Calculated properties

Calculations on Co2Cu (space group I4/mmm, tetragonal) with AM05 yield a net magnetization of 0.99 μ_B/atom.
With r²SCAN, we obtain for LuScMn2Ru2Si2Ge2 (space group P2, monoclinic) (2 + 2 superlattice) an average distance from Si to its 5 nearest neighbors of 2.398 Å and an average distance from Ge to its 5 nearest neighbors of 2.427 Å.
With GGA-PBEsol, we obtain for MnRu2Sb (space group P4/mmm, tetragonal) an atomic volume of 14.7 A^3/atom.
With r²SCAN, we obtain for VWBC (space group Pmn21, orthorhombic) (1 + 1 superlattice) a calculated density of 10.26 g/cm^3, an average nearest-neighbor distance ⟨dNN⟩ of 2.076 Å, a cell parameter a of 3.001 Å, a unit-cell parameter b of 5.819 Å, a c-axis lattice parameter of 4.777 Å and an average distance from C to its 6 nearest neighbors of 2.155 Å.
Calculations on Co2ZrGe2 (space group I4/mmm, tetragonal) with MACE-MPA-0 (machine-learned potential) yield an elastic stiffness constant C44 of 84.95 GPa, a maximum zone-centre phonon frequency ω_max of the modelled cell of 293.8 1/cm, a Poisson's ratio (Voigt–Reuss–Hill average) of 0.318, an aggregate compressional wave velocity VP of 5.857 km s⁻¹, a polycrystalline transverse sound velocity of 3.026 km s⁻¹ and a Debye temperature from elastic wave velocities of 412.1 K.
With EAM (force field), we obtain for TaCo3 (space group I4/mmm, tetragonal) an atomic volume of 12.4 A^3/atom. In experiments on TaCo3 (Pm-3m), the volume is 12.36 Å³/atom (diffraction).
Calculations on ScNbN2 (space group R3m) with TPSS (remark: doubtful: the gap is so narrow that the bands may be crossed or inverted) yield a calculated VBM–CBM gap of 0.12 eV.
With r²SCAN, we obtain for Zr2Si (space group P4/nmm, tetragonal) a density of states N(E) averaged over approximately EF ± 0.4 eV of 0.683 states/eV per atom, a Hill-averaged shear modulus GH of 64.83 GPa, an E_VRH of 165.3 GPa, an elastic stiffness constant C11 of 167.2 GPa, an elastic stiffness constant C12 of 105.8 GPa and an elastic stiffness constant C13 of 70.65 GPa.
With GGA-PBEsol, we obtain for MnFeCo (space group Cmme, orthorhombic) (2 + 2 superlattice) a formation energy from the elements of 0.09 eV/atom.
Calculations on Pd6SnPb (space group R-3m) (2 + 2 superlattice) with PET-MAD-S 1.6 (machine-learned potential) yield a formation energy from the elements of -0.41 eV/atom.
With r²SCAN, we obtain for VCoNiSi3 (space group R3m) an atomic volume of 13.0 A^3/atom.
Calculations on SnSeS (space group I212121, orthorhombic) (1 + 1 superlattice) with SevenNet-0 (machine-learned potential) yield an atomic volume of 32.3 A^3/atom.
With GGA-PBEsol, we obtain for ZrMnGeC (space group P-6m2, hexagonal) a formation energy from the elements of -0.46 eV/atom.
Calculations on AlB2-type VB2 (space group P6/mmm) with HSE06 yield a formation energy from the elements of -0.81 eV/atom. In the lab, VB2 (P6/mmm) shows a formation enthalpy of -203.9 kJ/mol (hexagonal).
With HSE03, we obtain for TaMoRhCu5 (space group Cm, monoclinic) (2 + 2 superlattice) a density of states N(E) averaged over approximately EF ± 0.4 eV of 0.590 states/eV per atom.
Calculations on MoWFe6 (space group Amm2) (1 + 1 superlattice) with r²SCAN (remark: doubtful) yield an average distance from W to its 14 nearest neighbors of 2.716 Å.
Calculations on HfTiW4N2 (space group P4mm, tetragonal) (1 + 1 superlattice) with GGA-PBEsol yield a formation energy from the elements of -0.83 eV/atom.
Calculations on WRe4Al (space group F-43m, cubic) with LDA yield a density of states N(E) averaged over approximately EF ± 0.4 eV of 0.821 states/eV per atom.
Calculations on greenockite (CdS) with GGA-PBEsol yield a calculated VBM–CBM gap of 1.09 eV. Experimentally, it has a band gap of 2.5 eV.
Calculations on Pd2AlSn (space group P21/c) (2 + 2 superlattice) with r²SCAN yield a calculated density of 8.579 g/cm^3, an average nearest-neighbor distance ⟨dNN⟩ of 2.563 Å, a cell parameter a of 7.044 Å, a unit-cell parameter b of 6.567 Å, a c-axis lattice parameter of 6.001 Å and an angle between the a and c axes of the conventional cell of 90.18 °.
Calculations on NaCuMnTe2 (space group P3m1) with r²SCAN (remark: doubtful) yield an average electron effective mass of 1.98 m_0.
Calculations on NiAuSn4 (space group P4/mmm, tetragonal) with optB88-vdW (remark: doubtful: it includes the strain energy of another functional's geometry) yield a formation energy from the elements of 0.01 eV/atom.
Calculations on CuIn2AsS2 (space group I-4m2, tetragonal) with r2SCAN+D3(BJ) yield a calculated VBM–CBM gap of 0.00 eV.
With HSE06, we obtain for ordered Ba0.5Sr0.5O2 (space group P-1, triclinic) (2 + 2 superlattice) (remark: doubtful: two programs disagree under PBEsol) an atomic volume of 15.6 A^3/atom.